Simulation summary

[rev-vdW-DF2] GeBi2Te4 (space group R-3m), sheet, 1 layer: energy of formation = -0.14 eV/atom
[PET-OMAD-S (machine-learned potential)] Cs3SrPb2Cl9 (space group P-3m1): highest zone-centre vibration of the computed cell = 264.0 cm⁻¹
[r2SCAN meta-GGA] SiC (11-20) surface (space group No. 160), 6.2 Å film (remark: doubtful): work function = 4.83 eV; vs experiment: SiC (4H, P63mc): work function 4.5 eV
[MACE-MPA-0 (machine-learned potential)] Cu3Pt2Co3 (space group No. 115): shear modulus (Hill average) = 71.08 GPa, Young's modulus (Hill average) = 187.6 GPa, elastic constant C11 = 222.3 GPa, elastic constant C12 = 144.6 GPa, elastic constant C13 = 146.5 GPa, elastic constant C33 = 241.3 GPa
[r2SCAN+rVV10] Mo2WNbS8 (space group No. 1), neutral vacant sulfur site (site 3 of 8), 24-atom cell: density of states within about 0.4 eV of the Fermi level = 0.273 states/eV per atom
[r2SCAN meta-GGA] TiAlGa2O6 (space group R3): density of states within about 0.4 eV of the Fermi level = 0.271 states/eV per atom, spin polarisation near the Fermi level = 99.32 %, largest spin moment on one atom = 0.899 μB
[WC] ZrHfCo4Si4 (010) surface (space group No. 12), 7.4 Å film: work function = 4.36 eV
[MACE-MPA-0 (machine-learned potential)] Os2LaSi2 (space group No. 139): volume = 18.2 Å³/atom
[DFT (PBE)] Al2Ga3InP6 (space group No. 1): mean distance from In to its 4 nearest neighbours = 2.544 Å
[DFT (PBE)] ZnCdS2 (space group No. 115), gold at the cadmium position, under -1.5% of biaxial strain in the (001) plane, 1 in 8: substitution energy = 2.19 eV
[DFT (PBEsol)] TiWHf2C4 (space group No. 12): density of states within about 0.2 eV of the Fermi level = 0.305 states/eV per atom
[DFT (PBEsol)] L21 SnTiRu2 (110) surface, 6.6 Å film (remark: doubtful): density of states within about 0.2 eV of the Fermi level = 0.793 states/eV per atom
[DFT (PBE)] BaSi2 (110) surface (space group No. 141), 5.0 Å film: density of states within about 0.2 eV of the Fermi level = 0.339 states/eV per atom
[DFT (PBE)] Si5Ge3 (space group No. 215): lattice constant a = 5.565 Å
[PBE+D3(BJ)] TiS2 (space group No. 194), 2D sheet, 2 layers: electron affinity = 6.12 eV
[DFT (PBE)] Ga2ZnO4 spinel: volume = 10.8 Å³/atom
[r2SCAN meta-GGA] TiZr4C5 (100) surface (space group No. 12), 9.5 Å film: density of states within about 0.2 eV of the Fermi level = 0.458 states/eV per atom
[PET-OMat-S (machine-learned potential)] Nb2TaP3 (space group No. 8), neutral vacant niobium site (site 2 of 4), 36-atom cell, from the pure elements: defect formation energy = 3.70 eV
[DFT-LDA] MoWTe4 (space group No. 187), neutral vacant tungsten site, 24-atom cell, from the pure elements (remark: doubtful: it includes the strain energy of another functional's geometry): defect formation energy = 2.32 eV
[DFT (PBEsol)] wurtzite BN: volume = 5.9 Å³/atom; vs experiment: BN (F-43m): volume 5.91 Å³/atom (diffraction)
[DFT (PBEsol)] Ni9Fe2Mn (0001) surface (space group No. 164), 12.1 Å film: calculated band gap = 0.00 eV
[LAK] MgGeN2 (space group No. 156), under +2% of biaxial strain in the (0001) plane (on the ordered crystal's own axes): calculated widest gap near the Fermi level = 0.668 eV, calculated gap between filled and empty levels = 0.668 eV; vs experiment: MgGeN2 (Pna21): band gap 4.28 eV (film, optical transmittance)
[DFT (PBE)] rock-salt HfC, zirconium at the hafnium position, 1 in 16: lattice constant a = 4.662 Å, mean distance from the doped site to its 6 nearest neighbours = 2.339 Å, change in volume per atom = 0.167 %
[DFT-LDA] fcc Ni (111) surface, 9.9 Å film: density of states within about 0.2 eV of the Fermi level = 1.757 states/eV per atom, spin polarisation near the Fermi level = -78.96 %, largest spin moment on one atom = 0.601 μB
[DFT-LDA] Si7CGe6 (space group No. 8), gallium at the silicon position (site 3 of 7), 14.3% Ga: lattice constant a = 12.56 Å, lattice constant b = 3.705 Å, lattice constant c = 11.58 Å, mean distance from the doped site to its 4 nearest neighbours = 2.428 Å, change in volume per atom = 0.816 %
[Stillinger-Weber (force field)] Zn5SeTe4 (space group No. 82) (remark: without LO-TO splitting): top optical phonon = 304 cm-1
[DFT (PBE)] AlBAs2 (space group No. 160): lattice constant a = 3.719 Å, lattice constant c = 18.74 Å
[rSCAN] YB4 (space group P4/mbm): density of states within about 0.4 eV of the Fermi level = 0.111 states/eV per atom
[MS2] tetragonal WPbO4 (001) surface, 11.9 Å film (remark: doubtful: it includes the strain energy of another functional's geometry): surface energy = 0.32 J/m2
[DFT (PBE)] Li2S (space group No. 71), neutral lithium-on-sulfur antisite, under +3.6% of biaxial strain in the (110) plane, 24-atom cell, Li-rich: defect formation energy = 2.31 eV
[PBEsol+D3(BJ)] ZnMgO2 (space group No. 5): calculated widest gap near the Fermi level = 1.950 eV, calculated gap between filled and empty levels = 1.950 eV; vs experiment: Mg0.5Zn0.5O (alloy): band gap 4.5 eV (film, metastable solid solution)
[DFT-LDA] hcp Al (space group No. 194): density of states within about 0.2 eV of the Fermi level = 0.396 states/eV per atom, mean Fermi velocity = 15.26 10⁵ m/s